With rVV10, we obtain for NaCl-type InTe a lattice constant a of 6.350 Å. In the lab, InTe (Fm-3m) shows a = 6.16 Å (diffraction).
Calculations on beta-Cs₂SO₄ with vdW-DF-cx yield a lattice constant a of 8.258 Å, a lattice constant b of 6.210 Å and a lattice constant c of 10.885 Å. When it is measured, a = 8.239, b = 6.256, c = 10.937 Å (diffraction, on the paper's own axes).
Calculations on Sr2CaWO6 (space group P21/c) with optB86b-vdW yield a lattice constant a of 5.756 Å, a lattice constant b of 5.879 Å, a lattice constant c of 10.023 Å and a cell angle β of 125.21 degrees. Measurements on Sr2CaWO6 (P21/c) find a = 5.77, b = 5.854 Å (powder X-ray diffraction, on the paper's own axes).
Calculations on PbO (lead oxide) (space group #129) with PBE yield a lattice constant a of 4.056 Å and a lattice constant c of 5.616 Å. As measured, PbO (P4/nmm) has a = 3.964 Å (litharge (red, α, B10 type)).
Calculations on TlSe-type TlS with AM05 yield a lattice constant a of 7.823 Å and a lattice constant c of 6.845 Å. Experiment gives it a = 7.79, c = 6.79 Å (tetragonal).
Calculations on BaFe₂Se₃ (barium iron selenide) (space group #62) with BEEF-vdW yield a lattice constant a of 12.289 Å, a lattice constant b of 5.437 Å and a lattice constant c of 9.370 Å. Measurements on it find a = 11.883, b = 5.414, c = 9.141 Å (5 K, diffraction, on the paper's own axes).
With r2SCAN+rVV10, we obtain for AlO(OH) (space group Pmn21) a lattice constant a of 2.828 Å, a lattice constant b of 4.213 Å and a lattice constant c of 4.702 Å. As measured, it has a = 2.832, b = 4.224, c = 4.713 Å (diffraction, on the paper's own axes).
Calculations on CsCl-type PdIn with BEEF-vdW yield a lattice constant a of 3.335 Å. Experimentally, it has a = 3.22 Å (CsCl type).
With revPBE, we obtain for cubic GeTe a lattice constant a of 6.056 Å. In experiments on it, a = 6.01 Å (rocksalt).
With PBE, we obtain for CsCl-type TlBr (space group #221) a lattice constant a of 4.052 Å. In the lab, it shows a = 3.97 Å (CsCl type, 298 K).
With r2SCAN+rVV10, we obtain for Ba1 O8 Se1 V2 (space group #62) a lattice constant a of 13.845 Å, a lattice constant b of 5.355 Å and a lattice constant c of 8.909 Å. Experimentally, it has a = 13.929, b = 5.379, c = 8.985 Å (296 K, diffraction, on the paper's own axes).
Calculations on MnP-type IrSi (space group #62) with r2SCAN+rVV10 yield a lattice constant a of 5.535 Å, a lattice constant b of 3.231 Å and a lattice constant c of 6.269 Å. In experiments on IrSi (Pnma), a = 5.558, b = 3.211, c = 6.273 Å (diffraction, on the paper's own axes).